monoclinic Au-Ag compound Au₃Ag₂ in C2/m, pressure: 2 GPa by r2SCAN (remark: without LO-TO splitting) → highest zone-center phonon 155 cm⁻¹
PdSe2F in C2221, +3% uniaxial strain along [100] by PBEsol (remark: without LO-TO splitting) → highest zone-center phonon 319 cm⁻¹
orthorhombic zinc zirconium oxide Zn₂ZrO₄ in Imma by PBEsol (remark: without LO-TO splitting) → highest zone-center phonon 655 cm⁻¹
CaCdZnTe2Se in C2 by PBEsol (remark: without LO-TO splitting) → highest zone-center phonon 235 cm⁻¹
tetragonal Ti-Nb-Mo-Zn compound TiNbMoZn in P4mm by HSE06 (remark: without LO-TO splitting) → highest zone-center phonon 281 cm⁻¹
Au2PdZn in P4/mmm by r2SCAN (remark: without LO-TO splitting) → highest zone-center phonon 177 cm⁻¹
orthorhombic tin cadmium oxide Sn₃CdO₄ in Amm2, with the lattice vectors of Sn₃ZnO₄ by r²SCAN+rVV10 (remark: without LO-TO splitting) → highest zone-center phonon 541 cm⁻¹
trigonal tin lead silicide Sn₃Pb₂Si₃ in P3m1 by r2SCAN (remark: without LO-TO splitting) → highest zone-center phonon 327 cm⁻¹
monoclinic gallium aluminum arsenide Ga₂Al₃As₅ in Cm, ε = -2.4% along [100], all other strain components zero by HSE06 (remark: without LO-TO splitting) → highest zone-center phonon 385 cm⁻¹
monoclinic Cs₂HgPo₂ in C2/m, ε_[001] = +1%, uniaxial by PBEsol (remark: without LO-TO splitting) → highest zone-center phonon 170 cm⁻¹
Al3N2As in P3m1 by PBEsol (remark: without LO-TO splitting) → highest zone-center phonon 684 cm⁻¹
tetragonal Ag-In-Sn compound AgInSn₂ in P4/mmm, sheared by +2.25% between the [100] and [001] axes by HSE06 (remark: without LO-TO splitting) → highest zone-center phonon 105 cm⁻¹
wolframite-type scandium tantalate, biaxially strained by +1.5% in the (010) plane, cell otherwise fixed by r2SCAN (remark: without LO-TO splitting) → highest zone-center phonon 804 cm⁻¹
monoclinic Be₂Si₂Bi₃Sb in C2 by r2SCAN (remark: without LO-TO splitting) → highest zone-center phonon 480 cm⁻¹
cubic Mg-Pt-Cu-Sn compound MgPtCuSn in F4̄3m by PET-OMAD-S (machine-learned potential) (remark: without LO-TO splitting) → highest zone-center phonon 254 cm⁻¹
tetragonal barium silver silicide BaAg₂Si₂ in I4/mmm by HSE06 (remark: without LO-TO splitting) → highest zone-center phonon 378 cm⁻¹
orthorhombic calcium zinc oxide Ca₂ZnO₃ in Immm by LDA (remark: without LO-TO splitting) → highest zone-center phonon 722 cm⁻¹
Ba2YAg5S6 in C2/m, +0.5% biaxial strain in the (010) plane by r2SCAN (remark: without LO-TO splitting) → highest zone-center phonon 321 cm⁻¹
monoclinic calcium zirconium oxide Ca₂Zr₃O₈ in C2/m by HSE06 (remark: without LO-TO splitting) → highest zone-center phonon 654 cm⁻¹
2H-CuAlO2 in P63/mmc by r2SCAN (remark: without LO-TO splitting) → highest zone-center phonon 862 cm⁻¹; vs observed: CuAlO2 (delafossite 3R, R-3m): highest zone-centre phonon 773 cm⁻¹ (powder, 300 K, Raman spectroscopy)
tetragonal Ba-Mg-Al compound BaMgAl₃ in I4̄m2, ε = +2% along [100], all other strain components zero by PBEsol (remark: without LO-TO splitting) → highest zone-center phonon 315 cm⁻¹
trigonal strontium mercury copper arsenide SrHgCu₂As₂ in P3̄m1 by HSE06 (remark: without LO-TO splitting) → highest zone-center phonon 175 cm⁻¹
cubic Sc-Zr-Rh compound ScZrRh₂ in Fm3̄m by r2SCAN (remark: without LO-TO splitting) → highest zone-center phonon 245 cm⁻¹
rhombohedral Ba-Sr-Pd-Mg compound BaSrPdMg in R3m by PET-OMat-S (machine-learned potential) (remark: without LO-TO splitting) → highest zone-center phonon 241 cm⁻¹
Ge2S3 in R-3, -2% uniaxial strain along [0001] by r²SCAN+rVV10 (remark: without LO-TO splitting) → highest zone-center phonon 311 cm⁻¹
orthorhombic Li-Cd-Cu compound Li₅CdCu₄ in Cmmm by HSE06 (remark: without LO-TO splitting) → highest zone-center phonon 420 cm⁻¹
monoclinic nickel trialuminide in C2/m, ε_[100] = +2%, uniaxial by r2SCAN (remark: without LO-TO splitting) → highest zone-center phonon 408 cm⁻¹
tetragonal Au-In-Pd compound AuInPd₂ in P4/mmm by N12 (remark: without LO-TO splitting) → highest zone-center phonon 170 cm⁻¹
trigonal AlSBr in P3m1 by r²SCAN+D3(BJ) (remark: without LO-TO splitting) → highest zone-center phonon 439 cm⁻¹
Ti3Co2In3 in P-62m, on the lattice of Zr3Co2In3 by MACE-MPA-0 (machine-learned potential) (remark: without LO-TO splitting) → highest zone-center phonon 184 cm⁻¹
monoclinic MgAgSe₂O₆ in C2/m by r2SCAN (remark: without LO-TO splitting) → highest zone-center phonon 920 cm⁻¹
LiCd2InS4 in I-42m by HSE06 (remark: without LO-TO splitting) → highest zone-center phonon 341 cm⁻¹